rock-salt SrO (Fm-3m), Se substituting for O, 1 in 16; DD-r2SCANH; computed largest spacing between adjacent energy levels near the Fermi level 5.401 eV; computed energy gap between occupied and unoccupied states 5.401 eV [measured: undoped SrO (Fm-3m): band gap = 5.8 eV]
Ba3Hf2ZrO9 (P-3m1), neutral Ba vacancy (site 2 of 2), 45-atom cell; DFT (LDA) (remark: doubtful: the moment doesn't fit the electron count, so bands are partly filled on this k-mesh); computed largest spacing between adjacent energy levels near the Fermi level 3.474 eV; computed energy gap between occupied and unoccupied states 0.000 eV
Hf2PtSe3Te3, two-dimensional structure; hybrid DFT (HSE06); computed largest spacing between adjacent energy levels near the Fermi level 0.945 eV; computed energy gap between occupied and unoccupied states 0.945 eV
cubic Hf3N4, La(Hf), 1/12 substitution; vdW-DF-C09; computed largest spacing between adjacent energy levels near the Fermi level 0.952 eV; computed energy gap between occupied and unoccupied states 0.000 eV [measured: undoped Hf3N4 (cubic (c-Hf3N4), I-43d): band gap = 1.8 eV]
rhombohedral Ba3V2O8 (R-3m, No. 166), H(O) (5-fold site), 1/16 substitution; DD-r2SCANH; computed largest spacing between adjacent energy levels near the Fermi level 4.286 eV; computed energy gap between occupied and unoccupied states 4.286 eV; total magnetization of the cell 1 μB; maximum local spin moment 0.732 μB [measured: undoped Ba3V2O8 (R-3m): band gap = 3.8 eV (powder, diffuse reflectance)]
johachidolite CaAlB3O7, neutral V(B) (site 1 of 2), periodic cell with 48 atoms; CAM-B3LYP (remark: doubtful); computed largest spacing between adjacent energy levels near the Fermi level 4.810 eV
trigonal NaLi2AcP2 (P-3m1, No. 164), neutral Li(Na), periodic cell with 54 atoms; DFT (r2SCAN); computed largest spacing between adjacent energy levels near the Fermi level 1.228 eV; computed energy gap between occupied and unoccupied states 1.228 eV
monoclinic CaV2O6 (C2/m, No. 12); hybrid DFT (HSE06); computed largest spacing between adjacent energy levels near the Fermi level 4.592 eV; computed energy gap between occupied and unoccupied states 4.592 eV
tetragonal ordered Hg0.5Zn0.5Se0.25Te0.75 (P-4m2, No. 115); hybrid DFT (HSE06); computed largest spacing between adjacent energy levels near the Fermi level 0.655 eV; computed energy gap between occupied and unoccupied states 0.655 eV
monoclinic MgB7 (C2/m, No. 12), N(B) (site 2 of 5), 1/56 substitution; DFT (r2SCAN); computed largest spacing between adjacent energy levels near the Fermi level 1.054 eV; computed energy gap between occupied and unoccupied states 0.310 eV [measured: undoped MgB7 (Imma): band gap = 1.9 eV (single crystal, UV-vis spectroscopy)]
ferroelectric LiNbO3 (R3c), Ni substituting for Li, 1 in 8; r2SCAN0 (remark: doubtful: the k-mesh, or the interpolation on it, may be too coarse); computed largest spacing between adjacent energy levels near the Fermi level 4.445 eV [measured: undoped LiNbO3 (R3c): band gap = 4.0 eV (approximate)]
Mg2CdZn3O6 (Pm), neutral Mg vacancy (site 1 of 2), 24-atom cell; DD-RSH-CAM (remark: doubtful); computed largest spacing between adjacent energy levels near the Fermi level 1.580 eV
monoclinic LaScO3 (P21/m, No. 11); TASK; computed largest spacing between adjacent energy levels near the Fermi level 5.661 eV; computed energy gap between occupied and unoccupied states 5.661 eV [measured: LaScO3 (Pnma): band gap = 6.0 eV (onset of optical conductivity)]
Zn4Se3Te (Pmm2), I substituting for Te, 1 in 4; HSE06+D3(BJ); computed largest spacing between adjacent energy levels near the Fermi level 1.886 eV; computed energy gap between occupied and unoccupied states 0.000 eV
MgSiO3 post-perovskite (Cmcm); hybrid DFT (HSE06); computed largest spacing between adjacent energy levels near the Fermi level 7.101 eV; computed energy gap between occupied and unoccupied states 7.101 eV [measured: MgSiO3 (enstatite, Pbca): band gap = 8.8 eV (300 K, normal-incidence specular reflectance)]
orthorhombic TlMo2O2Cl7 (Pmmn, No. 59), neutral V(Cl) (site 1 of 3), periodic cell with 24 atoms; DFT (LDA); computed largest spacing between adjacent energy levels near the Fermi level 0.987 eV; computed energy gap between occupied and unoccupied states 0.000 eV